## GeSiO4 [P21], neutral O vacancy (site 3 of 4), 24-atom cell, from the pure elements
PBE+D3 results
remark: doubtful: it includes the strain energy of another functional's geometry
defect formation enthalpy ΔHf: 3.77 eV

## Nb2WMo2 [R-3m, No. 166], (0001) surface, thickness t = 13.8 Å
r²SCAN results
near-Fermi-level density of states (DOS, window half-width ≈ 0.2 eV): 0.704 states/eV per atom

## CdZnSeTe [R3m, No. 160], (11-20) surface, thickness t = 6.4 Å
PBE+D3 results
electron affinity χ: 3.78 eV

## GaS [P63mc]
RPBE+D3 results
mh* (harmonic average over directions): 0.474 m₀

## Ge2SSe [Pmc21], sheet, 3 layers
rev-vdW-DF2 results
remark: doubtful
ionization potential: 4.64 eV
experiment: Ge2SSe (alloy, Pnma): ionisation energy = 5.6 eV (XPS)

## SnGeSi4 [Cm, No. 8], silicon-site indium (In_{Si}) (site 3 of 8), 1/24 substitution
PBEsol results
remark: doubtful
near-Fermi-level density of states (DOS, window half-width ≈ 0.4 eV): 0.105 states/eV per atom

## Be2BiI [P3m1, No. 156], (11-20) surface, thickness t = 8.2 Å
HSE06+D3(BJ) results
remark: doubtful: the cells may differ in a second way, such as a distortion that only some of them made, so their differences needn't come from the stated change
ionization potential: 4.45 eV

## antifluorite Be2B [Fm-3m, No. 225]
PBEsol+D3(BJ) results
near-Fermi-level density of states (DOS, window half-width ≈ 0.2 eV): 0.251 states/eV per atom
mean magnitude of the group velocity on the Fermi surface: 9.578 10⁵ m/s

## NaCl, (001)-oriented film, thickness ≈ 14 Å, Li substituted for the outermost Na
PBE results
ionization potential: 7.16 eV

## TaWMo3P5 [P3m1, No. 156], phosphorus-site selenium (Se_{P}) (site 5 of 5), 6.67% Se substitution
LDA results
unit cell dimension a: 3.221 Å
lattice parameter c: 16.02 Å
mean dopant–neighbour distance over the 6 closest atoms: 2.529 Å
ΔV_atom/V_atom: 0.826 %

## GaAlNP [P3m1, No. 156], (11-20) surface, thickness t = 8.7 Å
optB86b-vdW results
computed bandgap: 0.71 eV

## WSTe, sheet
r2SCAN+D3(BJ) results
average in-plane Young's modulus of the sheet: 121.8 N/m